First-principles data

[PBE+U] alpha-lead orthovanadate: atomic volume = 16.0 Å³ per atom; vs experiment: Pb3V2O8 (R-3m): volume 16.27 Å³/atom (diffraction)
[GGA-PBEsol] ZnMg6O7 (C2/m, no. 12), +0.5% isotropic strain within the (100) plane: largest Zn–ligand distance in the first coordination shell = 2.140 Å, out-of-plane strain normal to (100) = -0.227 %